Computed values

* C14 ScFe2: hybrid DFT (HSE06) net magnetic moment μ 1.4 μB per atom; vs measured: net moment 0.773 μB/atom (at 4 K, from magnetisation isotherms, on a powder)
* B2 zirconium cobalt: B3LYP net magnetic moment μ 0.5 μB per atom
* ilmenite nickel titanium oxide in R-3: revPBE (remark: in its own antiferromagnetic order) net magnetic moment μ 0.0 μB per atom; vs measured: saturation moment per atom 0.446 μB (in a saturating field, 1.5 K, pulsed-field magnetisation)
* zircon-type yttrium chromate(V): DFT (r2SCAN) net magnetic moment μ 0.2 μB per atom